Calculated properties

At the optB88-vdW level, Cu4O3 in I41/amd shows a spin moment of Cu of 0.41 μB. In the lab, it shows an ordered moment of 0.46 μB (single crystal, for Cu, single-crystal neutron diffraction).
At the HSE06 level, O$_{21}$Se$_{6}$Sr$_{4}$V$_{2}$ in Fdd2 shows a calculated least direct gap of 4.24 eV. As measured, O21Se6Sr4V2 (Fdd2) has a band gap of 2.66 eV (powder, UV-vis diffuse reflectance).
At the HSEsol, Reuss's bound, as under hydrostatic pressure level, calcite-type cadmium carbonate shows a bulk modulus of 104 GPa. As measured, it has a bulk modulus of 97 GPa (calcite structure, powder, 300 K, high-pressure energy-dispersive XRD).
At the SCAN level, indium(III) telluride in Imm2 shows a volume of 36.8 Å³/atom. When In2Te3 (F-43m) is measured, the volume is 35.18 Å³/atom (diffraction).
According to DD-RSH-CAM with spin-orbit coupling, antimony sulfobromide in Pnma (based on the r²SCAN-rVV10 crystal structure) has a calculated band gap of 2.53 eV. In experiments on it, the band gap is 2.22 eV.
According to HSE06+D3, barium zinc fluoride in Cmc2$_{1}$ has a bulk modulus of 63 GPa.
According to r²SCAN, orthorhombic calcium bromide has a lattice constant a of 6.587 Å, a lattice constant b of 6.931 Å and a lattice constant c of 4.338 Å. In the lab, it shows a = 6.584, b = 6.871, c = 4.342 Å (diffraction, on the paper's own axes).
According to PET-MAD (a learned potential that was trained on r2SCAN), at its own relaxed structure and not DFT's, NiAs-type PtSn has a volume of 20.3 Å³/atom. Experiment gives it a volume of 19.78 Å³/atom (diffraction).